First-principles data

When D022 VAl3 [I4/mmm] is calculated with r2SCAN meta-GGA, the unit-cell edge length a is 3.742 Å, the lattice constant c is 8.236 Å, the crystal density is 3.798 g/cm3, the mean nearest-neighbour distance is 2.646 Å, the minimum first-shell distance around V is 2.646 Å and the distance from V to its farthest first-shell neighbor is 2.782 Å. When it is measured, a = 3.78, c = 8.321 Å (diffraction).
We ran HSE06 hybrid DFT on Ta₂O₅ [C2/m, No. 12] and found that its unit-cell edge length a is 8.615 Å, its lattice parameter b is 6.675 Å, its lattice constant c is 5.888 Å, its crystal density is 5.809 g/cm3, its mean nearest-neighbour distance is 1.870 Å and its cell angle beta (conventional cell) is 131.7 deg. As measured, Ta2O5 (phase not stated) has a density of 8.24 g/cm³.
We ran r2SCAN meta-GGA on CrMoO₆ [P4/mmm, No. 123] (at 7.5 GPa) and found that its unit-cell edge length a is 3.676 Å, its lattice constant c is 7.293 Å, its crystal density is 4.110 g/cm3, its mean nearest-neighbour distance is 1.813 Å, its minimum first-shell distance around Mo is 1.838 Å and its distance from Mo to its farthest first-shell neighbor is 1.875 Å.
When Zr2TiS2Se4 [P3m1] (+1% biaxial strain in the (0001) plane) is calculated with r2SCAN+D3(BJ), the unit-cell edge length a is 3.709 Å, the lattice constant c is 17.95 Å, the crystal density is 4.741 g/cm3, the mean nearest-neighbour distance is 2.610 Å, the minimum first-shell distance around S is 2.571 Å and the distance from S to its farthest first-shell neighbor is 2.572 Å.
When Cu2InAlO4 [P2/m] (+1% biaxial strain in the (100) plane) is calculated with r2SCAN meta-GGA, the unit-cell edge length a is 5.385 Å, the lattice parameter b is 3.089 Å, the lattice constant c is 6.048 Å, the crystal density is 5.813 g/cm3, the mean nearest-neighbour distance is 1.897 Å and the minimum first-shell distance around O is 1.848 Å.
We ran r2SCAN+D3(BJ) on C18H10Cl2O2S2 [P-1] and found that its unit-cell edge length a is 3.828 Å, its lattice parameter b is 8.756 Å, its lattice constant c is 11.20 Å, its crystal density is 1.749 g/cm3, its mean nearest-neighbour distance is 1.266 Å and its minimum first-shell distance around H is 1.080 Å. Experiment gives it a = 3.861, b = 8.825, c = 11.232 Å (single crystal, 130 K, single-crystal X-ray diffraction, on the paper's own axes).
We ran r2SCAN meta-GGA on Nb₈Co₄SnSb₃ [Cm, No. 8] and found that its unit-cell edge length a is 10.79 Å, its lattice parameter b is 7.381 Å, its lattice constant c is 7.837 Å, its crystal density is 8.641 g/cm3, its mean nearest-neighbour distance is 2.537 Å and its cell angle beta (conventional cell) is 115.8 deg.
We ran r2SCAN meta-GGA on Mg₂Pd₆B [Fm3̄m, No. 225] and found that its unit-cell edge length a is 8.060 Å, its crystal density is 8.853 g/cm3, its mean nearest-neighbour distance is 2.241 Å, its minimum first-shell distance around Mg is 2.850 Å and its distance from Mg to its farthest first-shell neighbor is 2.850 Å.
When 3R-TaS₂ [R3m, No. 160] (-0.5% biaxial strain in the (0001) plane) is calculated with r2SCAN+D3(BJ), the unit-cell edge length a is 3.304 Å, the lattice constant c is 18.33 Å, the crystal density is 7.044 g/cm3, the mean nearest-neighbour distance is 2.462 Å, the minimum first-shell distance around S is 2.461 Å and the distance from S to its farthest first-shell neighbor is 2.464 Å. As measured, unstrained TaS2 (3R, R3m) has a = 3.32, c = 17.9 Å. As measured, unstrained TaS2 (hexagonal) has a density of 6.86 g/cm³ (298 K).
We ran HSE06 hybrid DFT on Cd₃GeS₃Te [Amm2, No. 38] (-4.5% biaxial strain in the (001) plane) and found that its unit-cell edge length a is 3.977 Å, its lattice parameter b is 8.990 Å, its lattice constant c is 11.65 Å, its crystal density is 5.050 g/cm3, its mean nearest-neighbour distance is 2.563 Å and its minimum first-shell distance around Te is 2.763 Å.
We ran rVV10 on MnBr₂ [C2/m, No. 12] and found that its unit-cell edge length a is 6.703 Å, its lattice parameter b is 3.868 Å, its lattice constant c is 6.173 Å, its crystal density is 4.456 g/cm3, its mean nearest-neighbour distance is 2.702 Å and its cell angle beta (conventional cell) is 90.22 deg. In the lab, MnBr2 (P-3m1) shows a density of 4.385 g/cm³ (298 K, specific gravity 25/4 C).
We ran r2SCAN meta-GGA on AgSnTlS3 [Cmcm] (+1.6% biaxial strain in the (001) plane) and found that its unit-cell edge length a is 3.923 Å, its lattice parameter b is 14.36 Å, its lattice constant c is 10.47 Å, its crystal density is 5.936 g/cm3, its mean nearest-neighbour distance is 2.528 Å and its minimum first-shell distance around Sn is 2.620 Å.
We ran DFT (PBEsol) on Ti₂PtAl₃ [P6₃/mmc, No. 194] and found that its unit-cell edge length a is 5.142 Å, its lattice constant c is 8.062 Å, its crystal density is 6.688 g/cm3, its mean nearest-neighbour distance is 2.637 Å, its minimum first-shell distance around Pt is 2.525 Å and its distance from Pt to its farthest first-shell neighbor is 2.525 Å.
When Ca₂SnSe₄ [Cmmm, No. 65] is calculated with r2SCAN meta-GGA, the unit-cell edge length a is 8.485 Å, the lattice parameter b is 11.81 Å, the lattice constant c is 4.024 Å, the crystal density is 4.239 g/cm3 and the mean nearest-neighbour distance is 2.802 Å.
When Hf₂Mn₃Ga [R3̄m, No. 166] (at 10 GPa) is calculated with r2SCAN meta-GGA, the unit-cell edge length a is 4.804 Å, the lattice constant c is 12.27 Å, the crystal density is 12.01 g/cm3, the mean nearest-neighbour distance is 2.551 Å, the minimum first-shell distance around Ga is 2.471 Å and the distance from Ga to its farthest first-shell neighbor is 2.471 Å.
When Ga₃B₃As₄Sb₂ [P3m1, No. 156] (-1.2% biaxial strain in the (0001) plane) is calculated with r2SCAN meta-GGA, the unit-cell edge length a is 3.766 Å, the lattice constant c is 19.02 Å, the crystal density is 5.576 g/cm3, the mean nearest-neighbour distance is 2.274 Å, the minimum first-shell distance around Sb is 2.280 Å and the distance from Sb to its farthest first-shell neighbor is 2.492 Å.
When TaTi₃C₂Ge₂ [Pmm2, No. 25] is calculated with r2SCAN meta-GGA, the unit-cell edge length a is 3.049 Å, the lattice parameter b is 5.756 Å, the lattice constant c is 6.516 Å, the crystal density is 7.172 g/cm3, the mean nearest-neighbour distance is 2.309 Å and the minimum first-shell distance around Ta is 2.232 Å.
We ran r2SCAN meta-GGA on Y3RhAgPdGa3 [P-6] and found that its unit-cell edge length a is 7.353 Å, its lattice constant c is 3.811 Å, its crystal density is 7.380 g/cm3, its mean nearest-neighbour distance is 2.762 Å, its minimum first-shell distance around Pd is 2.817 Å and its distance from Pd to its farthest first-shell neighbor is 2.898 Å.
We ran r2SCAN meta-GGA on V₃PtB₄ [Pmmm, No. 47] (+3% biaxial strain in the (001) plane) and found that its unit-cell edge length a is 3.065 Å, its lattice parameter b is 3.202 Å, its lattice constant c is 7.956 Å, its crystal density is 8.319 g/cm3, its mean nearest-neighbour distance is 1.999 Å and its minimum first-shell distance around Pt is 2.222 Å.
We ran HSE06 hybrid DFT on Rb2TeBr2Cl2I2 [C2/m] (-4.5% uniaxial strain along [010]) and found that its unit-cell edge length a is 11.12 Å, its lattice parameter b is 10.81 Å, its lattice constant c is 7.910 Å, its crystal density is 3.699 g/cm3, its mean nearest-neighbour distance is 2.855 Å and its minimum first-shell distance around I is 2.922 Å.
When NbIr2Co [Cmcm] is calculated with DFT (PBEsol), the unit-cell edge length a is 5.422 Å, the lattice parameter b is 9.327 Å, the lattice constant c is 4.333 Å, the crystal density is 16.25 g/cm3 and the mean nearest-neighbour distance is 2.633 Å.
When Mn₄P₃ [C2/m, No. 12] (at 6 GPa) is calculated with r2SCAN meta-GGA, the unit-cell edge length a is 12.72 Å, the lattice parameter b is 3.166 Å, the lattice constant c is 8.574 Å, the crystal density is 6.113 g/cm3, the mean nearest-neighbour distance is 2.260 Å and the minimum first-shell distance around Mn is 2.215 Å.
When MgLa₂ZrO₆ [R3̄, No. 148] (+1% biaxial strain in the (0001) plane) is calculated with HSE06 hybrid DFT, the unit-cell edge length a is 5.796 Å, the lattice constant c is 13.69 Å, the crystal density is 6.120 g/cm3, the mean nearest-neighbour distance is 2.145 Å, the minimum first-shell distance around O is 2.087 Å and the distance from O to its farthest first-shell neighbor is 2.099 Å.
We ran r2SCAN meta-GGA on Ba₂FeCu₃Ga₁₀ [Cm, No. 8] (at 7.5 GPa) and found that its unit-cell edge length a is 10.55 Å, its lattice parameter b is 6.935 Å, its lattice constant c is 8.027 Å, its crystal density is 7.436 g/cm3, its mean nearest-neighbour distance is 2.467 Å and its minimum first-shell distance around Cu is 2.307 Å.